Calculated properties

Si3C (P-4m2) by r²SCAN => elastic constant (C11) 241 GPa, elastic constant (C12) 58.7 GPa, elastic constant (C13) 82.1 GPa, elastic constant (C33) 261 GPa, elastic constant (C44) 126 GPa, elastic constant (C66) 74.5 GPa
Rb2K3IrO6 (C2/m) by r²SCAN => elastic constant (C11) 77.3 GPa, elastic constant (C12) 31.1 GPa, elastic constant (C13) 24.0 GPa, elastic constant (C22) 62.0 GPa, elastic constant (C23) 7.6 GPa, elastic constant (C33) 72.5 GPa
ZrTiSn (No. 189) by r²SCAN => volume 21 Å³ per atom
C6H18CoHgN4S5Sb2 (No. 2) by r2SCAN+rVV10 => electrons per atom (filled shells, Co 3d) 7.3, band centre from the valence band top (filled shells, Co 3d) -1.96 eV, electrons per atom (filled shells, Sb 5s) 1.8, band centre from the valence band top (filled shells, Sb 5s) -8.36 eV, electrons per atom (filled shells, Sb 5p) 2.1, band centre from the valence band top (filled shells, Sb 5p) -3.10 eV
ZrAu2Zn3 (No. 191) by r²SCAN => mean Bader charge (Zr) 1.66 e, mean Bader charge (Au) -1.03 e, mean Bader charge (Zn) 0.13 e
ScCuGe (No. 186) by r²SCAN => states at the Fermi level per eV per atom of its element (Sc 3d) 0.23, states at the Fermi level per eV per atom of its element (Cu 3d) 0.040, states at the Fermi level per eV per atom of its element (Ge 4s) 0.002, states at the Fermi level per eV per atom of its element (Ge 4p) 0.052
LiCu2BP2O8(OH)2 (No. 19) by r2SCAN shifted to the HSE06 gap => refractive index at long wavelengths 1.64, electronic permittivity 2.70, refractive index at 589 nm 1.67, birefringence at long wavelengths 0.024, birefringence at 589 nm 0.027, Abbe number 38
Ti2VAuN (No. 123) by r²SCAN => sizes of spin moments (with spin-orbit coupling, V) 1.38 μB
YbSi3 (No. 139) by r²SCAN => volume 17 Å³ per atom [experiment: volume = 17.10 Å³/atom (293 K, diffraction)]
LaY2Ga (No. 123) by r²SCAN => colour CIELAB (L*) 79, colour CIELAB (a*) 1, colour CIELAB (b*) -5, colour CIELAB (C*) 5
Ba3Zn2Ga4 (P-6m2) by r²SCAN => electrons per atom (filled shells, Ga 4p) 2.8, band centre from the Fermi level (filled shells, Ga 4p) -1.91 eV
CaFe2(P2O7)2 (No. 2) by r2SCAN+U => net moment 0.0 μB per atom
epsilon-Cu3Sn (Pmmn) by r²SCAN => electrons per atom (filled shells, Cu 3d) 9.8, band centre from the Fermi level (filled shells, Cu 3d) -3.35 eV, electrons per atom (filled shells, Sn 5s) 1.5, band centre from the Fermi level (filled shells, Sn 5s) -8.11 eV, electrons per atom (filled shells, Sn 5p) 3.4, band centre from the Fermi level (filled shells, Sn 5p) -4.02 eV
K2(H6TeO6)(NO3)2·2H2O (No. 14) by r²SCAN => energy of formation -1.0 eV per atom
Pt2TiS6 (No. 12) by r2SCAN+rVV10 => calculated least direct gap 0.73 eV, calculated band gap with spin-orbit coupling 0.70 eV
PaI2Br2 (No. 55) by r2SCAN+rVV10 shifted to the HSE06 gap => refractive index at 589 nm (along a) 2.00, refractive index at 589 nm (along b) 2.01, refractive index at 589 nm (along c) 3.81